Computed values

crystal & symmetry & system & functional & result & experiment \\
\hline
Co2NiCu2 & Imm2 & - & PBEsol & lattice constant a 2.450 angstrom; lattice parameter b 3.589 angstrom; lattice constant c 12.24 angstrom; ρ_calc 9.371 g/cm^3; avg. NN distance r_NN 2.429 angstrom; d_min(Cu–first shell) 2.430 angstrom & - \\
Ga4Sb3P & P-43m & - & PBEsol & lattice constant a 5.935 angstrom; ρ_calc 5.363 g/cm^3; avg. NN distance r_NN 2.499 angstrom; d_min(P–first shell) 2.425 angstrom; longest P bond length in the first coordination shell 2.425 angstrom & - \\
TaSi7C8 & R3m & under uniaxial strain of +1.6% in the [0001] direction & PBE & lattice constant a 3.121 angstrom; lattice constant c 63.28 angstrom; ρ_calc 4.421 g/cm^3; avg. NN distance r_NN 1.918 angstrom; d_min(C–first shell) 1.905 angstrom; longest C bond length in the first coordination shell 2.052 angstrom & - \\
CsMn2P2 & I4/mmm & ε_biax = -0.75% in the (110) plane & PBE & lattice constant a 3.807 angstrom; lattice constant c 14.68 angstrom; ρ_calc 4.756 g/cm^3; avg. NN distance r_NN 2.541 angstrom; d_min(Mn–first shell) 2.271 angstrom; longest Mn bond length in the first coordination shell 2.271 angstrom & unstrained CsMn2P2 (I4/mmm): a = 4.098, c = 14.215 Å (diffraction) \\
ZrTi3O8 & C222 & under uniaxial strain of -3% in the [001] direction & PBEsol & lattice constant a 5.476 angstrom; lattice parameter b 10.03 angstrom; lattice constant c 5.252 angstrom; ρ_calc 4.180 g/cm^3; avg. NN distance r_NN 1.929 angstrom; d_min(Zr–first shell) 2.033 angstrom & - \\
VNbO4 & Pc & ε_biax = -1.6% in the (001) plane & PBEsol & lattice constant a 5.446 angstrom; lattice parameter b 4.624 angstrom; lattice constant c 5.600 angstrom; ρ_calc 5.406 g/cm^3; avg. NN distance r_NN 1.926 angstrom; d_min(Nb–first shell) 1.918 angstrom & - \\
SrPbZr2O6 & Pmm2 & under uniaxial strain of +0.5% in the [010] direction & PBEsol & lattice constant a 4.110 angstrom; lattice parameter b 8.301 angstrom; lattice constant c 4.206 angstrom; ρ_calc 6.633 g/cm^3; avg. NN distance r_NN 2.148 angstrom; d_min(O–first shell) 1.993 angstrom & - \\
SnSiO4 & Cmmm & ε_biax = -0.75% in the (001) plane & PBEsol & lattice constant a 6.228 angstrom; lattice parameter b 6.389 angstrom; lattice constant c 2.972 angstrom; ρ_calc 5.920 g/cm^3; avg. NN distance r_NN 1.833 angstrom; d_min(Si–first shell) 1.747 angstrom & - \\